Task: estimate the SCAN+rVV10 result for AlIn5As2Sb4 (P3m1, #156).
Answer: formation energy from the elements -0.2 eV per atom

Q: What does hybrid DFT (HSE06) give for NbTi4C4 (I4/m, #87)?
A: The formation energy from the elements is -0.9 eV per atom.

Q: What does LAK give for LaCd (Cmcm) (remark: doubtful: it includes the strain energy of another functional's geometry)?
A: The formation energy from the elements is -0.3 eV per atom.

Q: What does DFT (PBEsol) give for Al3CuPt2 (P-3m1, #164)?
A: The formation energy from the elements is -0.8 eV per atom.

Q: What does hybrid DFT (HSE06) give for Al3Rh2Ta (P4mm, #99) (remark: doubtful: it includes the strain energy of another functional's geometry)?
A: The formation energy from the elements is -0.8 eV per atom.

Q: What does DFT (PBEsol) give for Ga2CuPdHf (I-4m2, #119)?
A: The formation energy from the elements is -0.4 eV per atom.

Task: estimate the r2SCAN+rVV10 result for GeGa2Te4 (R-3m, #166).
Answer: formation energy from the elements -0.2 eV per atom

Task: estimate the hybrid DFT (HSE06) result for BaIn2H2 (P-3m1).
Answer: formation energy from the elements -0.4 eV per atom

Q: What does AM05 give for ZrTiC2 (P-3m1)?
A: The formation energy from the elements is -0.7 eV per atom.

Task: estimate the PET-OMAD-S (machine-learned potential) result for TaWSi2C4 (P3m1).
Answer: formation energy from the elements 0.1 eV per atom

Q: What does SevenNet-0 (machine-learned potential) give for GaAuSSe (I212121, #24) (remark: doubtful: it relaxed to a cell whose proportions differ from the given one's by over 8%)?
A: The formation energy from the elements is -0.4 eV per atom.

Task: estimate the PET-OMAD-S (machine-learned potential) result for BiMg4Sr2Sb3 (Amm2, #38).
Answer: formation energy from the elements -0.7 eV per atom

Q: What does AM05 give for NaKTeBr4Cl2 (C2, #5) (remark: doubtful: it includes the strain energy of another functional's geometry)?
A: The formation energy from the elements is -1.1 eV per atom.

Q: What does r2SCAN+SOC give for GaAuSr4 (P4/mmm, #123)?
A: The formation energy from the elements is -0.4 eV per atom.

Task: estimate the hybrid DFT (HSE06) result for GaV4Ge (P4/mmm, #123) (remark: doubtful: it includes the strain energy of another functional's geometry).
Answer: formation energy from the elements -0.4 eV per atom

Q: What does hybrid DFT (HSE06) give for Al2Y6C (Fm-3m, #225) (remark: doubtful: it includes the strain energy of another functional's geometry)?
A: The formation energy from the elements is -0.4 eV per atom.

Task: estimate the DFT (r2SCAN) result for AuGaTe2 (I-42d).
Answer: formation energy from the elements -0.3 eV per atom

Q: What does DFT (PBEsol) give for Ir2RhTa (P4/mmm, #123)?
A: The formation energy from the elements is -0.7 eV per atom.

Task: estimate the rev-vdW-DF2 result for AlB2-type HfB2.
Answer: formation energy from the elements -1.1 eV per atom
Experimentally, HfB2 (P6/mmm) has a formation enthalpy of -336.1 kJ/mol.

Q: What does PET-OMat-S (machine-learned potential) give for Sc2S3 (P21/m, #11)?
A: The formation energy from the elements is -1.9 eV per atom.
Measurements on Sc2S3 (Fddd) find a formation enthalpy of -1171.5 kJ/mol (298 K).

Task: estimate the DFT-LDA result for Ga4Ge4TeS3 (Pm, #6).
Answer: formation energy from the elements -0.4 eV per atom

Q: What does PET-OMAD-S (machine-learned potential) give for BaZnAgSnGe (Imm2)?
A: The formation energy from the elements is -0.4 eV per atom.

Task: estimate the r2SCAN+D4 result for GaAlZn2Ag2Te6 (P1, #1).
Answer: formation energy from the elements -0.4 eV per atom

Q: What does PBEsol+D3(BJ) give for Ca3Sr5N4Se (Cm, #8) (remark: doubtful: it includes the strain energy of another functional's geometry)?
A: The formation energy from the elements is -1.0 eV per atom.

Task: estimate the DFT-LDA result for GaYCO (R-3m, #166) (remark: doubtful: it includes the strain energy of another functional's geometry).
Answer: formation energy from the elements -1.5 eV per atom

Task: estimate the hybrid DFT (HSE06) result for CrLi2OF5 (Cm, #8).
Answer: formation energy from the elements -2.6 eV per atom

Task: estimate the DFT (PBEsol) result for BiLaRa2O6 (R-3, #148).
Answer: formation energy from the elements -2.4 eV per atom

Q: What does AM05+SOC give for PtCu2 (Fd-3m, #227) (remark: doubtful: it includes the strain energy of another functional's geometry)?
A: The formation energy from the elements is 0.0 eV per atom.

Task: estimate the hybrid DFT (HSE06) result for AlPt (C2/m, #12) (remark: doubtful: it includes the strain energy of another functional's geometry).
Answer: formation energy from the elements -1.2 eV per atom
Experiment gives AlPt (P213) a formation enthalpy of -47.95 kcal/mol (298 K).

Q: What does DFT-LDA give for PbHf2Sr3O9 (P-3m1, #164)?
A: The formation energy from the elements is -3.1 eV per atom.

Q: What does rev-vdW-DF2 give for InCdCa2 (P4/mmm, #123) (remark: doubtful: it includes the strain energy of another functional's geometry)?
A: The formation energy from the elements is -0.5 eV per atom.

Task: estimate the DFT (r2SCAN) result for AgCuBeSiS4 (I-4, #82).
Answer: formation energy from the elements -0.6 eV per atom